First-principles data

Task: estimate the DFT-PBEsol result for Au (space group Fm-3m).
Answer: atomic volume 17 Å³ per atom
In experiments on it, the volume is 16.88 Å³/atom (293 K, diffraction).

Q: What does PET-MAD-S 1.6 (machine-learned potential) give for the yttrium scandium gallium nitride YSc2GaN4 (space group R3m)?
A: The isotropic shear modulus μ (Hill approximation) is 105.8 GPa, the modulus of elasticity (Hill average) is 267.5 GPa, the single-crystal elastic constant C11 is 362.8 GPa, the single-crystal elastic constant C12 is 124.1 GPa, the single-crystal elastic constant C13 is 83.97 GPa and the single-crystal elastic constant C33 is 389.5 GPa.